DFT results

* BiAg14Au (space group Amm2), neutral Bi_Ag (site 5 of 7), 32-atom cell: BLYP mean density of states in a window of roughly ±0.4 eV centred on EF 0.264 states/eV per atom
* BiRh3Mg3 (space group R-3m), Au_Bi, 1 in 4: HISS mean density of states in a window of roughly ±0.4 eV centred on EF 0.161 states/eV per atom
* MgZr3Ir2NiAl2 (space group Amm2): optB88-vdW mean density of states in a window of roughly ±0.4 eV centred on EF 0.633 states/eV per atom
* 4Hb-TaSe2 (space group P63/mmc), Bi substituting for Ta (site 1 of 2), 1 in 16: BEEF-vdW (remark: doubtful: the cells may differ in a second way, such as a distortion that only some of them made, so their differences needn't come from the stated change) mean density of states in a window of roughly ±0.4 eV centred on EF 0.522 states/eV per atom
* Ag2Au7 (space group P-31m), neutral V_Ag, 27-atom cell: HISS (remark: doubtful) mean density of states in a window of roughly ±0.4 eV centred on EF 0.285 states/eV per atom
* Pd2B (space group Pnnm), Li_Pd, 1 in 16: OFR2 mean density of states in a window of roughly ±0.4 eV centred on EF 0.265 states/eV per atom
* Cu3Ni4Co (space group P2/m), neutral V_Ni (next to 4 Co, 2 Cu and 6 Ni), 32-atom cell: GGA-PBEsol mean density of states in a window of roughly ±0.4 eV centred on EF 1.245 states/eV per atom, near-EF spin polarization -47.48 %, total spin magnetic moment of the cell 12.83 μB, largest single-site spin moment (m_max) 1.775 μB
* CuSrGe (space group P6_3/mmc): r²SCAN mean density of states in a window of roughly ±0.4 eV centred on EF 0.643 states/eV per atom
* PbAgCuTe3 (space group P1): GGA-PBEsol mean density of states in a window of roughly ±0.4 eV centred on EF 0.510 states/eV per atom, formation energy referenced to the Imm2 phases of Cu2PbTe3 and Ag2PbTe3 -0.172 meV per atom
* AlPd3Sc2 (space group P-3m1): GGA-PBEsol mean density of states in a window of roughly ±0.4 eV centred on EF 0.562 states/eV per atom
* Ti3Nb2C5 (space group R-3m), neutral V_Ti (site 1 of 2), 40-atom cell: GGA-PBEsol (remark: doubtful: the cell's symmetry or starting geometry may have kept it from a lower structure) mean density of states in a window of roughly ±0.4 eV centred on EF 0.291 states/eV per atom
* Sn4Y3 (space group Cmcm): GGA-PBEsol mean density of states in a window of roughly ±0.4 eV centred on EF 0.401 states/eV per atom
* Cr2Ti3Si3 (space group P6_3/mcm): v2-sregTM mean density of states in a window of roughly ±0.4 eV centred on EF 0.749 states/eV per atom
* Co4NiCu2 (space group R3m), Ir substituting for Co (next to 6 Co, 3 Cu and 3 Ni), 6.25% Ir: r²SCAN mean density of states in a window of roughly ±0.4 eV centred on EF 0.780 states/eV per atom, near-EF spin polarization -61.13 %, total spin magnetic moment of the cell 30.69 μB, largest single-site spin moment (m_max) 1.973 μB
* Co5Te6 (space group R-3): GGA-PBEsol mean density of states in a window of roughly ±0.4 eV centred on EF 0.782 states/eV per atom, arithmetic mean of the Voigt and Reuss shear moduli 55.40 GPa, Hill-averaged Young's modulus 143.2 GPa, C11 196.4 GPa, C12 81.95 GPa, C13 78.15 GPa
* LiMgPtSb (space group F-43m): vdW-DF3-opt1 mean density of states in a window of roughly ±0.4 eV centred on EF 0.157 states/eV per atom
* CoCsCl3 (space group P6_3/mmc): GGA-PBEsol mean density of states in a window of roughly ±0.4 eV centred on EF 0.676 states/eV per atom, near-EF spin polarization -80.52 %, largest single-site spin moment (m_max) 2.434 μB; vs expt.: ordered moment 3.11 μB (for Co, extrapolated to 0 K, by neutron diffraction, on a single crystal)
* Au5SiSb (space group P4/mmm), neutral V_Sb, 28-atom cell: r²SCAN-L mean density of states in a window of roughly ±0.4 eV centred on EF 0.313 states/eV per atom
* InAuPt6 (space group P4/mmm): GGA-PBEsol mean density of states in a window of roughly ±0.4 eV centred on EF 0.853 states/eV per atom
* Al2NbTi5C4 (space group P3m1), neutral Ti_Al (next to 6 Al, 3 Nb and 3 Ti), 48-atom cell: HSE mean density of states in a window of roughly ±0.4 eV centred on EF 0.284 states/eV per atom
* Mo8W3 (space group C2/m): LDA mean density of states in a window of roughly ±0.4 eV centred on EF 0.619 states/eV per atom
* Y5Ru2Au (space group Fmmm), neutral Ru vacancy (site 1 of 2), 32-atom cell: r²SCAN+SOC mean density of states in a window of roughly ±0.4 eV centred on EF 0.803 states/eV per atom
* ScY3O (space group R-3m): HSE mean density of states in a window of roughly ±0.4 eV centred on EF 0.999 states/eV per atom
* Cu2Pt2Y (space group I4/mmm), neutral Cu_i, 25-atom cell: HSE mean density of states in a window of roughly ±0.4 eV centred on EF 0.270 states/eV per atom
* Fe7Pt (space group Im-3m), neutral Fe vacancy (next to 8 Fe), 32-atom cell: GGA-PBEsol mean density of states in a window of roughly ±0.4 eV centred on EF 0.840 states/eV per atom, near-EF spin polarization -16.16 %, total spin magnetic moment of the cell 72.06 μB, largest single-site spin moment (m_max) 2.772 μB
* Pd4Sr2PSb3 (space group P-4m2), Bi_Sb (4-fold site), 1 in 12: r²SCAN+SOC mean density of states in a window of roughly ±0.4 eV centred on EF 0.460 states/eV per atom
* Co4Si5 (space group P2_1/m), Au_Co (site 1 of 4), 1 in 16: OFR2 mean density of states in a window of roughly ±0.4 eV centred on EF 0.271 states/eV per atom
* α-Sn, Lu_Sn, 3.12% Lu: HSE mean density of states in a window of roughly ±0.4 eV centred on EF 0.182 states/eV per atom
* Ir4Ti4Zr5 (space group I4/m): HSE mean density of states in a window of roughly ±0.4 eV centred on EF 0.607 states/eV per atom
* FeRu3La2 (space group R-3m): HSE12s mean density of states in a window of roughly ±0.4 eV centred on EF 0.549 states/eV per atom, near-EF spin polarization -25.23 %, largest single-site spin moment (m_max) 3.550 μB
* L12 Rh3Ta, Li_Rh, 1 in 24: r²SCAN mean density of states in a window of roughly ±0.4 eV centred on EF 0.587 states/eV per atom
* Mo4As3P (space group Pm), neutral V_P, 32-atom cell: HSE mean density of states in a window of roughly ±0.4 eV centred on EF 0.452 states/eV per atom